First-principles data

At the r2SCAN level, Au2 Ir1 Ru1 (I$\bar{4}$m2) shows a V/N of 15.5 Å³/atom. According to PBEsol, MnP-type PtSi has a V/N of 14.9 Å³/atom. When it is measured, the volume is 14.79 Å³/atom (diffraction).